Simulation summary

[PET-OMat-S (machine-learned potential)] CuPdSn (I4/mmm, No. 139) (remark: without LO-TO splitting): highest-frequency Γ mode without LO–TO splitting = 199 cm^-1
[PET-OMat-S (machine-learned potential)] quartz-type GeO₂, under 1.5 GPa pressure (remark: without LO-TO splitting): highest-frequency Γ mode without LO–TO splitting = 883 cm^-1; vs experiment: GeO2 (P3121) at ambient pressure: highest zone-centre phonon = 960 cm⁻¹ (Raman)
[PBEsol] ordered In₀.₅Ga₀.₂₅Al₀.₂₅Sb (P3m1, No. 156), (0001) biaxial strain, ε = +2.4% (remark: without LO-TO splitting): highest-frequency Γ mode without LO–TO splitting = 297 cm^-1
[PET-OMAD-S (machine-learned potential)] Ag₃Sn (Pm3̄m, No. 221) (remark: without LO-TO splitting): highest-frequency Γ mode without LO–TO splitting = 161 cm^-1
[PET-MAD-S 1.6 (machine-learned potential)] CuIn₂ (P3̄m1, No. 164), under 1 GPa pressure (remark: without LO-TO splitting): highest-frequency Γ mode without LO–TO splitting = 196 cm^-1
[MACE-MPA-0 (machine-learned potential)] CdHgS2 (P-4m2), on the lattice of CdHgSe2 (remark: without LO-TO splitting): highest-frequency Γ mode without LO–TO splitting = 214 cm^-1
[PET-MAD-S 1.6 (machine-learned potential)] NaAgClI (P4/mmm, No. 123) (remark: without LO-TO splitting): highest-frequency Γ mode without LO–TO splitting = 189 cm^-1
[PBEsol] ScTiN₂ (P4/mmm, No. 123), under 5 GPa pressure (remark: without LO-TO splitting): highest-frequency Γ mode without LO–TO splitting = 624 cm^-1
[Tersoff (force field)] beta-quartz SiO₂, (0001) biaxial strain, ε = +1% (remark: without LO-TO splitting): highest-frequency Γ mode without LO–TO splitting = 1234 cm^-1; vs experiment: unstrained SiO2 (rutile (stishovite), P42/mnm): highest zone-centre phonon = 967 cm⁻¹ (Raman scattering)
[PET-OMat-S (machine-learned potential)] Sr₂CuS₃ (P6̄, No. 174) (remark: without LO-TO splitting): highest-frequency Γ mode without LO–TO splitting = 326 cm^-1
[LDA] BiTaC₂ (R3m, No. 160) (remark: without LO-TO splitting): highest-frequency Γ mode without LO–TO splitting = 752 cm^-1
[MACE-MPA-0 (machine-learned potential)] TiNbCN (P4/mmm, No. 123) (remark: without LO-TO splitting): highest-frequency Γ mode without LO–TO splitting = 525 cm^-1
[PBEsol] Sc₂O₃ (Ia3̄, No. 206), at the lattice parameters of Lu₂O₃ (remark: without LO-TO splitting): highest-frequency Γ mode without LO–TO splitting = 530 cm^-1; vs experiment: unstrained Sc2O3 (Ia-3): highest zone-centre phonon = 669 cm⁻¹ (powder, Raman)
[PET-MAD-S 1.6 (machine-learned potential)] RbMgInP2 (P-4m2) (remark: without LO-TO splitting): highest-frequency Γ mode without LO–TO splitting = 322 cm^-1
[r²SCAN] hexagonal close-packed Sr (remark: without LO-TO splitting): highest-frequency Γ mode without LO–TO splitting = 92 cm^-1
[PET-OMAD-S (machine-learned potential)] SbNb2BiO10 (Pm) (remark: without LO-TO splitting): highest-frequency Γ mode without LO–TO splitting = 833 cm^-1
[PBE] NaAlH4 (I41/a), -4.5% biaxial strain in the (001) plane (remark: without LO-TO splitting): highest-frequency Γ mode without LO–TO splitting = 1789 cm^-1; vs experiment: unstrained NaAlH4 (I41/a): highest zone-centre phonon = 1762 cm⁻¹ (Raman)
[r2SCAN+rVV10] AgO₄I (I4̄2m, No. 121), (001) biaxial strain, ε = +2% (remark: without LO-TO splitting): highest-frequency Γ mode without LO–TO splitting = 810 cm^-1
[PET-MAD-S 1.6 (machine-learned potential)] AgSn₃ (Pm3̄m, No. 221) (remark: without LO-TO splitting): highest-frequency Γ mode without LO–TO splitting = 102 cm^-1
[r²SCAN] Sr2PbZrO6 (Fm-3m) (remark: without LO-TO splitting): highest-frequency Γ mode without LO–TO splitting = 808 cm^-1
[SevenNet-l3i5 (machine-learned potential)] InAg₇O₄ (C2/m, No. 12) (remark: doubtful: it relaxed to a cell whose proportions differ from the given one's by over 8%; without LO-TO splitting): highest-frequency Γ mode without LO–TO splitting = 473 cm^-1
[PET-OMAD-S+D3(BJ) (machine-learned potential)] Y2GaAl3N6 (P3m1) (remark: without LO-TO splitting): highest-frequency Γ mode without LO–TO splitting = 716 cm^-1
[PBEsol] ordered CuCl₀.₅Br₀.₅ (P3m1, No. 156) (remark: without LO-TO splitting): highest-frequency Γ mode without LO–TO splitting = 245 cm^-1
[GFN1-xTB (tight binding)] Sn3Ge2Si (Cm) (remark: without LO-TO splitting): highest-frequency Γ mode without LO–TO splitting = 364 cm^-1
[PET-MAD-S 1.6 (machine-learned potential)] TiTaW₆ (Pmmm, No. 47) (remark: without LO-TO splitting): highest-frequency Γ mode without LO–TO splitting = 262 cm^-1
[Stillinger-Weber (force field)] Cd2SSe (R3m), -1% biaxial strain in the (0001) plane (remark: without LO-TO splitting): highest-frequency Γ mode without LO–TO splitting = 367 cm^-1
[PBE] Li₃SrScTe₄ (P4̄3m, No. 215) (remark: without LO-TO splitting): highest-frequency Γ mode without LO–TO splitting = 323 cm^-1
[LDA] Ga₂AlAs₃ (P3m1, No. 156), +2% uniaxial deformation along [112̄0] (remark: without LO-TO splitting): highest-frequency Γ mode without LO–TO splitting = 370 cm^-1
[SevenNet-l3i5 (machine-learned potential)] LiBe2BO3F2 (R32) (remark: without LO-TO splitting): highest-frequency Γ mode without LO–TO splitting = 1275 cm^-1
[PBE] ordered CaCl₁.₅Br₀.₅ (P6̄m2, No. 187) (remark: without LO-TO splitting): highest-frequency Γ mode without LO–TO splitting = 278 cm^-1
[MACE-MPA-0 (machine-learned potential)] TiTaRu₄ (F4̄3m, No. 216) (remark: without LO-TO splitting): highest-frequency Γ mode without LO–TO splitting = 331 cm^-1
[MACE-MPA-0 (machine-learned potential)] Pb₃Ge₂Sn (P3m1, No. 156) (remark: doubtful: it relaxed to a cell whose proportions differ from the given one's by over 8%; without LO-TO splitting): highest-frequency Γ mode without LO–TO splitting = 201 cm^-1